Simulation summary

Q: What does PET-MAD-S 1.6 (machine-learned potential) give for Ge8S3Se4Te [R3m]?
A: The average volume per atom is 23.3 Å3/atom.

Q: What does LDA give for MgZnTe2 [P-4m2] (+0.5% biaxial strain in the (100) plane)?
A: The average volume per atom is 29.5 Å3/atom.

Task: estimate the PET-OMAD-S (machine-learned potential) result for Sc3AlN4 [Pm-3m] (-1.5% uniaxial strain along [001]).
Answer: average volume per atom 10.5 Å3/atom

Q: What does r²SCAN give for Mg2Cd3SeS4 [Cm]?
A: The average volume per atom is 24.9 Å3/atom.

Task: estimate the r²SCAN result for WN [Pm-3m].
Answer: average volume per atom 11.5 Å3/atom
Experimentally, WN (P-6m2) has a volume of 10.23 Å³/atom (diffraction).

Q: What does LDA give for SnHgSe2 [R3m]?
A: The average volume per atom is 28.0 Å3/atom.

Task: estimate the r²SCAN result for Sc3HfN4 [Cmmm].
Answer: average volume per atom 11.4 Å3/atom

Task: estimate the PET-OMAD-S (machine-learned potential) result for MgHfSb [P4/nmm].
Answer: average volume per atom 22.4 Å3/atom

Q: What does PET-MAD-S 1.6 (machine-learned potential) give for InGaAl2Sb2As2 [Cm] (+3.6% uniaxial strain along [010])?
A: The average volume per atom is 27.6 Å3/atom.

Q: What does GFN1-xTB (tight binding) give for InAl3P3As [Amm2]?
A: The average volume per atom is 22.6 Å3/atom.

Task: estimate the r²SCAN result for IrRhPt10 [C2/m] (+3% biaxial strain in the (001) plane).
Answer: average volume per atom 15.3 Å3/atom

Task: estimate the MACE-MPA-0 (machine-learned potential) result for ScZrRh2 [P4/mmm].
Answer: average volume per atom 17.4 Å3/atom